Computed values

| crystal | space group | system | measured | theory | remark | highest zone-center phonon frequency [cm⁻¹] |
|---|---|---|---|---|---|---|
| monoclinic ZnN2F2 | C2/m, monoclinic | at 0.5 GPa | - | SevenNet-l3i5+D3(BJ) (machine-learned potential) | without LO-TO splitting | 2427 |
| orthorhombic MgCd2Zn3Se6 | Pmm2, orthorhombic | - | - | PET-OMAD-S+D3(BJ) (machine-learned potential) | without LO-TO splitting | 335 |
| BC8 Si | - | - | Si (diamond cubic, Fd-3m): highest zone-centre phonon = 520 cm⁻¹ (single crystal, micro-Raman) | DFT (PBEsol) | without LO-TO splitting | 458 |
| Rb2VMnF6 | Fm-3m | - | - | DFT (PBEsol) | without LO-TO splitting | 453 |
| Ba2GeSe4 | Ama2 | -0.8% biaxial strain in the (001) plane | - | DFT (r2SCAN) | without LO-TO splitting | 279 |
| rhombohedral SnZrCl6 | R-3, rhombohedral | - | - | hybrid DFT (HSE06) | without LO-TO splitting | 327 |
| Cd2AsI | I-42d | on the lattice of Cd2AsBr | - | hybrid DFT (HSE06) | without LO-TO splitting | 265 |
| MoSeTe | P-3m1 | - | - | r2SCAN+rVV10 | without LO-TO splitting | 286 |
| Cd4HgZnTe6 | P3m1 | - | - | hybrid DFT (HSE06) | without LO-TO splitting | 180 |
| tetragonal MnFeZnAl3 | I4/mmm, tetragonal | on the lattice of MnFeAgAl3 | - | DFT (PBEsol) | without LO-TO splitting | 367 |
| orthorhombic PF3 | Ama2, orthorhombic | at 2 GPa | - | HSE06+D3(BJ) | without LO-TO splitting | 870 |
| tetragonal Fr2GeCl4 | I4/mmm, tetragonal | - | - | DFT (PBEsol) | without LO-TO splitting | 188 |
| orthorhombic V5Ru | Cmmm, orthorhombic | - | - | MACE-MPA-0 (machine-learned potential) | without LO-TO splitting | 289 |
| hexagonal CrNiP | P-62m, hexagonal | - | - | DFT (PBEsol) | without LO-TO splitting | 437 |
| monoclinic Sr4Se2BrCl3 | Cm, monoclinic | - | - | PET-MAD-S 1.6 (machine-learned potential) | without LO-TO splitting | 198 |
| monoclinic K2CdSnS3Se | Cm, monoclinic | - | - | DFT (PBEsol) | without LO-TO splitting | 338 |
| tetragonal RuPt | P4/nmm, tetragonal | - | - | vdW-DF-cx | without LO-TO splitting | 244 |
| orthorhombic ordered Ge0.75Sn0.25O2 | Pmmm, orthorhombic | - | - | DFT (r2SCAN) | without LO-TO splitting | 872 |
| tetragonal ordered Ge0.25Si0.75 | I-42d, tetragonal | +3% uniaxial strain along [100], other dimensions held | Ge0.25Si0.75 (diamond-type random alloy, Fd-3m): highest zone-centre phonon = 502 cm⁻¹ (film, 300 K, Raman scattering) | DFT-LDA | without LO-TO splitting | 486 |
| rhombohedral RbK2ScCl6 | R-3, rhombohedral | +1.5% uniaxial strain along [11-20] | - | r2SCAN+D3(BJ) | without LO-TO splitting | 291 |
| hexagonal Hf2CAs | P63/mmc, hexagonal | - | - | SevenNet-l3i5 (machine-learned potential) | without LO-TO splitting | 542 |
| tetragonal Pd2PtAu | P4/mmm, tetragonal | - | - | SevenNet-0 (machine-learned potential) | without LO-TO splitting | 144 |
| tetragonal MgZr2Rh | P4mm, tetragonal | at 6 GPa | - | HISS | without LO-TO splitting | 318 |
| IrPt3Si8 | Pm-3m | - | - | DFT (PBEsol) | without LO-TO splitting | 424 |